Compound & Space group & System & Theory & Remark & Result & observed \\
\hline
(11-20)-oriented trigonal Bi2Hg surface & P-3m1, no. 164 & 9.0 Å thin film & HSE06 & - & calculated VBM–CBM gap 0.94 eV & - \\
hexagonal Ir3Ti & P63/mmc, no. 194 & - & HSE06 & - & density of electronic states g(E) within roughly 0.2 eV on either side of the Fermi level 0.560 states/eV per atom & - \\
Y3In3TiS8 & R-3m & neutral Ti-on-In antisite, 30-atom cell, from the pure elements & PBEsol & - & ΔEf 0.31 eV & - \\
monoclinic AlGaIn2Te4 & C2, no. 5 & - & vdW-DF2 & - & calculated VBM–CBM gap 0.61 eV & - \\
orthorhombic Cu4La2CaSi4 & Immm, no. 71 & neutral Si-site vacancy (3-fold site), supercell of 33 atoms & r2SCAN & - & density of electronic states g(E) within roughly 0.4 eV on either side of the Fermi level 0.431 states/eV per atom & - \\
orthorhombic CoHfSi & Pnma, no. 62 & Au incorporated on the Co sublattice, site fraction 1/8 & vdW-DF-cx & - & density of electronic states g(E) within roughly 0.4 eV on either side of the Fermi level 0.665 states/eV per atom & - \\
triclinic Ga3Cu8Ca3 & P-1, no. 2 & Sc incorporated on the Ca sublattice (15-fold site), site fraction 1/6 & r2SCAN+SOC & doubtful: it includes the strain energy of another functional's geometry & substitutional energy -0.59 eV & - \\
Y4Bi2AsTe & P2/m & - & r2SCAN & - & cell volume per atom 29.2 Å3/atom & - \\
(100)-oriented tetragonal Ga2Sc4O surface & I4/mmm, no. 139 & 4.2 Å thin film & r2SCAN+D3(BJ)-ATM & - & CBM depth below vacuum 2.89 eV & - \\
(110)-oriented tetragonal Ag2Pt3 surface & I4/mmm, no. 139 & 3.9 Å thin film & EAM (force field) & - & specific surface energy 1.81 J m-2 & - \\
Zn2GeSi2O8 & P-1 & neutral Si vacancy, 26-atom cell & r2SCAN & - & average outward breathing displacement of the defect's nearest neighbours 0.233 Å; displacement d_max of the most displaced host atom 0.324 Å & - \\
willemite-II Si3N4 & I-43d, no. 220 & C incorporated on the N sublattice, site fraction 1/16 & HSE06 & doubtful & calculated max. energy gap near EF 2.646 eV & undoped Si3N4 (amorphous): band gap 5.0 eV (stoichiometric) \\
(100)-oriented monoclinic CrW5 surface & C2/m, no. 12 & 9.3 Å thin film & r2SCAN & - & average nearest-neighbor distance 2.592 Å; extent of the slab's atomic coordinates along the surface normal 7.482 Å; shortest interatomic contact 2.506 Å & - \\
GeSiCSn & Pmm2 & (100) surface, 16.2 Å film & r2SCAN+SOC & doubtful: it includes the strain energy of another functional's geometry & specific surface energy 0.62 J m-2 & - \\
HfZrVN3 & Imm2 & (010) surface, 8.9 Å film & SevenNet-l3i5 (machine-learned potential) & - & specific surface energy 1.28 J m-2 & - \\
monoclinic Al3Ga4ScN8 & Cm, no. 8 & - & HSE06 & - & calculated max. energy gap near EF 4.030 eV; calculated energy gap between occupied and unoccupied states 4.030 eV & - \\
rhombohedral AgPtF6 & R-3, no. 148 & neutral H interstitial defect, 32-atom cell, chemical potentials of the pure elements & optB88-vdW & doubtful: it includes the strain energy of another functional's geometry & ΔEf -1.39 eV & - \\
trigonal VLaN2 & P31, no. 144 & P incorporated on the N sublattice, site fraction 1/18 & r2SCAN & - & lattice parameter a 5.628 Å; lattice parameter c 6.650 Å; ⟨d⟩ from the doped site to its 2 NNs 2.224 Å; relative change in volume per atom 3.287 % & - \\
monoclinic SbAsO3 & P21/c, no. 14 & - & r2SCAN+D3(BJ) & - & cell volume per atom 16.0 Å3/atom & volume 16.33 Å³/atom (diffraction) \\
TaCu & P4/nmm & (100) surface, 11.1 Å film & PBEsol & - & calculated VBM–CBM gap 0.00 eV & - \\
monoclinic Al3Ga3N5P & Pm, no. 6 & neutral N-site vacancy (site 1 of 5), 24-atom cell, chemical potentials of the pure elements & PET-OMat-S (machine-learned potential) & - & ΔEf 3.76 eV & - \\
Cr3Si-type PtNb3 & - & Y incorporated on the Nb sublattice, site fraction 1/24 & r2SCAN+D3(BJ)-ATM & - & substitutional energy 0.69 eV & - \\
tetragonal AlMnAg2S4 & I-4, no. 82 & neutral Ag-site vacancy (site 1 of 2), supercell of 32 atoms & r2SCAN & - & degree of spin polarisation around EF 90.39 %; net magnetic moment of the simulation cell (spin only) 15 Bohr magnetons; largest atomic spin magnetic moment 4.044 Bohr magnetons & - \\
monoclinic HgCd2SeTe2 & Cm, no. 8 & neutral antisite Cd on the Hg sublattice, supercell of 36 atoms & HSE06 & - & calculated max. energy gap near EF 0.917 eV; calculated energy gap between occupied and unoccupied states 0.917 eV & - \\
Tl5Br4I & C2/m & - & mBEEF & doubtful & harmonic average of the effective mass of holes over crystal directions 0.510 m₀ & - \\
trigonal Ge2As2Te5 & P-3m1, no. 164 & - & HSE06 & - & calculated max. energy gap near EF 0.517 eV; calculated energy gap between occupied and unoccupied states 0.517 eV & - \\
monoclinic Mn2TiS6 & C2/m, no. 12 & - & HSE06 & - & largest atomic spin magnetic moment 3.363 Bohr magnetons & - \\
monoclinic Au2Pt7Sr3 & C2/m, no. 12 & neutral antisite Pt on the Au sublattice, supercell of 36 atoms & r2SCAN & - & density of electronic states g(E) within roughly 0.4 eV on either side of the Fermi level 0.501 states/eV per atom & - \\
NbO & Pm-3m & Sc substituting for Nb, 1 in 12 & N12 & - & substitutional energy -1.42 eV & - \\
orthorhombic BiAgPb & Cmc21, no. 36 & - & PBEsol & - & lattice parameter a 4.885 Å; lattice parameter b 8.393 Å; lattice parameter c 7.943 Å; ρ 10.69 g cm⁻³; average nearest-neighbor distance 2.968 Å; average bond length from Pb to its 14 closest atoms 3.549 Å & - \\
tetragonal CuPt2Y & I4/mmm, no. 139 & - & PBEsol & - & cell volume per atom 16.5 Å3/atom & - \\
orthorhombic NiMnGe & Pnma, no. 62 & neutral Ni-site vacancy, supercell of 24 atoms & r2SCAN+rVV10 & - & density of electronic states g(E) within roughly 0.4 eV on either side of the Fermi level 0.460 states/eV per atom; degree of spin polarisation around EF -13.62 %; net magnetic moment of the simulation cell (spin only) 26.84 Bohr magnetons; largest atomic spin magnetic moment 3.758 Bohr magnetons & - \\